DFT results

r2SCAN run on PdLi7 (Fm-3m) finished: magnetic moment per atom = 0.00 μB/atom
r2SCAN run on TiCuNaSe3 (Cmcm) finished: maximum magnetic moment on an individual atom = 0.06 μB, saturation magnetization = 0.00 T, abs(P(E_F)) = 43 %
optB86b-vdW run on Ag3O (P-31m) finished: D_calc = 9.26 g/cc, ΔE vs. competing phases = -11 meV per atom, DOS(E_F) = 0.18 per eV per atom
r2SCAN run on GeS2 (Fdd2) finished: enthalpy of formation = -0.40 eV per atom; vs lab value: GeS2 (P21/c): formation enthalpy = -125 kJ/mol (at 298 K, by fluorine bomb calorimetry)
r2SCAN run on MnOsSb (F-43m) finished: volume = 18.9 A^3/atom
r2SCAN run on VAlCa2O6 (R-3) finished: D_calc = 4.11 g/cc, ΔE vs. competing phases = 50 meV per atom, cohesion energy = 6.06 eV per atom
r2SCAN run on Be2LiKH6 (I4/mmm) finished: volume = 11.1 A^3/atom
r2SCAN run on Al2IrTc (Fm-3m) finished: rigidity modulus = 111 GPa, Young's modulus E = 286 GPa
r²SCANh run on PdNa2H3 (Cmmm) finished: computed E_g (direct) = 2.34 eV, D_calc = 2.93 g/cc
r²SCAN+rVV10 run on K3Ag2Te2Cl (R-3m) finished: enthalpy of formation = -1.12 eV per atom
r²SCAN+rVV10 run on TiHfBa2S6 (Cm) finished: volume = 24.1 A^3/atom
r2SCAN run on FeTiH4 (Cmcm) finished: D_calc = 4.60 g/cc, cohesion energy = 3.23 eV per atom, DOS(E_F) = 0.16 per eV per atom
r2SCAN run on CuK2Sb (Cmcm) finished: volume = 32.5 A^3/atom
PBE run on AuAgCs2 (R-3m) finished: volume = 54.4 A^3/atom
r²SCAN+U run on MnMoF5 (C2/c) finished: D_calc = 3.22 g/cc, ΔE vs. competing phases = 113 meV per atom
r²SCAN+rVV10 run on MgMn4ZnAs4 (I-42m) finished: E(lowest non-FM order) − E(FM) = -456 meV per magnetic atom